Simulation summary

AlBN2, sheet by DFT-HSE06 => ionization potential 6.2 eV
CdZn2Mg3O6 (space group P31m), (10-10)-oriented surface, slab thickness = 10.0 Å by PBE+D3 => ionization potential 5.9 eV
Ga2InAsSb2 (space group P3m1), (11-20)-oriented surface, slab thickness = 8.6 Å by PBE+D4 => ionization potential 4.6 eV
BN (space group P-6m2), sheet, 4 layers by DFT-r2SCAN (remark: doubtful) => ionization potential 6.1 eV
InGaS2 (space group R3m), sheet, 4 layers by PBE+D3 (remark: doubtful) => ionization potential 5.2 eV
SnBaS2 (space group P2_1/c), (010)-oriented surface, slab thickness = 6.0 Å by DFT-PBEsol => ionization potential 3.9 eV
HfSSe (space group C2/m), sheet, 2-layer slab by HSE06@PBE => ionization potential 6.2 eV
SnSSe (space group P2/m), sheet, 1 layer by PBE+D3(BJ) => ionization potential 6.1 eV
TiZrSeS3O2, sheet by DFT-PBEsol (remark: doubtful) => ionization potential 5.2 eV
SrCl2 (space group Pnnm), (010)-oriented surface, slab thickness = 10.0 Å by HSE06@PBE => ionization potential 8.5 eV
AlN, (10-10) film, roughly 14 Å in thickness, outermost Al sites occupied by In by PW91 => ionization potential 4.7 eV
β-Sn3N4, (0001)-oriented surface, slab thickness = 6.9 Å by DFT-PBEsol => ionization potential 5.8 eV [experiment: Sn3N4 (Fd-3m): ionisation energy 5.9 eV (film)]
ordered In0.5Ga0.5S0.5Se0.5 (space group R3m), sheet, 2-layer slab by PBE0@PBE (remark: doubtful) => ionization potential 7.0 eV
ordered Sc0.5Al0.5N (space group R3m), (11-20)-oriented surface, slab thickness = 11.5 Å by BLYP => ionization potential 3.9 eV
ordered Sn0.5Ge0.5Sb2Te2Se2, sheet by DFT-r2SCAN => ionization potential 4.9 eV
SnMgN2 (space group R3m), (11-20)-oriented surface, slab thickness = 5.1 Å by DFT-PBEsol => ionization potential 5.0 eV
InCuSSe (space group P3m1), (11-20)-oriented surface, slab thickness = 8.0 Å by DFT-PBEsol => ionization potential 5.1 eV
AgLiF2 (space group R-3m), (10-10)-oriented surface, slab thickness = 5.1 Å by DFT-PBEsol => ionization potential 5.7 eV
GaAs, (110)-oriented surface, slab thickness = 4.1 Å by HSE06@PBE => ionization potential 5.6 eV [experiment: ionisation energy 5.56 eV ((110) face)]
ordered Si0.5Sn0.5 (space group Imm2), (010)-oriented surface, H-passivated thin film, t = 8.4 Å by PBE+D3 => ionization potential 4.0 eV
KSbS2 (space group C2/c), (001)-oriented surface, slab thickness = 14.8 Å by DFT-r2SCAN => ionization potential 4.9 eV
berndtite (SnS2) (space group P-3m1), sheet, 3-layer slab by HSE06@PBE => ionization potential 7.2 eV [experiment: SnS2 (P-3m1): ionisation energy 6.44 eV (single crystal, 300 K, slight surface contamination, possible band bending, XPS)]
KH (space group Fm-3m), (001)-oriented surface, slab thickness = 11.2 Å by DFT-PBEsol => ionization potential 3.8 eV
CdSe, (10-10) film, about 11 Å thick by BLYP => ionization potential 5.4 eV
AgCuS (space group Cmcm), (010) surface, 3.4 Å film by PBE+D3(BJ) => ionization potential 5.2 eV
Mg3ICl5 (space group P31m), sheet, 2-layer slab by optB88-vdW (remark: doubtful) => ionization potential 7.6 eV
ZnGeN2 (space group R3m), (11-20) surface, 8.0 Å film by DFT (LDA) => ionization potential 5.8 eV
Sc2GaAlN4 (space group P4/mmm), (110) surface, 8.7 Å film by DFT-PBE => ionization potential 3.7 eV
SnS (space group Pnma), (110) surface, 9.4 Å film by DFT-PBEsol => ionization potential 5.0 eV [experiment: SnS (Pnma): ionisation energy 4.71 eV (single crystal, 300 K, XPS)]
GeBi2Te4, sheet by DFT (LDA) => ionization potential 5.4 eV
Sn2ZrSe6 (space group C2/m), sheet, 2-layer slab by optB86b-vdW => ionization potential 6.0 eV
BiSbTe3 (space group R3m), sheet, 1 layer by optB86b-vdW => ionization potential 5.2 eV